Calculated properties

When BaZn(SeO3)2 [P21/m] is calculated with PBE, the density is 4.03 g/cm^3, the decomposition energy (negative if stable) is 56 meV atom⁻¹ and the atomization energy per atom is 4.14 eV/atom.
We ran r2SCAN+U on NaVF3 [R-3] and found that its net magnetic moment μ is 0.00 Bohr magnetons per atom.
We ran r2SCAN+U on CsFe2AsO3(AsO4) [P1] and found that its highest magnetic moment on any atom is 3.76 μ_B, its μ_0M is 0.00 T and its energy change from FM to the most stable non-FM ordering is -7 meV per magnetic atom.
We ran r2SCAN on BaAlGe [P-6m2] and found that its density is 4.61 g/cm^3, its decomposition energy (negative if stable) is -22 meV atom⁻¹, its atomization energy per atom is 3.74 eV/atom and its DOS at E_F is 0.46 per eV per atom.
When Na2Mn(SO4)F2 [C2/m] is calculated with r2SCAN, the average volume per atom is 12.7 Å³/atom.
We ran r2SCAN on ZnAlPSe [Pmc21] and found that its formation enthalpy is -0.75 eV/atom.
When stannite Cu2CoSnS4 is calculated with r2SCAN, the formation enthalpy is -0.47 eV/atom.
We ran r2SCAN+D3 on KSb4F13 [I4/m] and found that its average volume per atom is 15.5 Å³/atom. In experiments on it, the volume is 16.42 Å³/atom (diffraction).
When NaClO4 [F-43m] is calculated with HSE06, the calculated E_g (direct) is 7.18 eV.
We ran r2SCAN+U+rVV10 on MoPoCl2 [C2/m] and found that its net magnetic moment μ is 0.00 Bohr magnetons per atom.
When Na2C2 [Pa-3] is calculated with r2SCAN, the optical dielectric constant calculated with r2SCAN is 2.49.
We ran r2SCAN on CuMnVO5 [C2/c] and found that its net magnetic moment μ is 0.38 Bohr magnetons per atom.
When pyrite-type SiP2 [Pa-3] is calculated with r2SCAN+rVV10, the density is 3.20 g/cm^3, the decomposition energy (negative if stable) is -57 meV atom⁻¹, the atomization energy per atom is 4.14 eV/atom and the DOS at E_F is 0.12 per eV per atom.
We ran r2SCAN on U5CS3 [P63/mcm] and found that its average volume per atom is 19.4 Å³/atom.
When Cs4MnS4 [P-1] is calculated with r2SCAN, the calculated band gap is 1.83 eV.
We ran PBE on NaAlSi2O6 jadeite and found that its formation enthalpy is -2.72 eV/atom. In the lab, NaAlSi2O6 (C2/c) shows a formation enthalpy of -719.87 kcal/mol (jadeite, 298 K).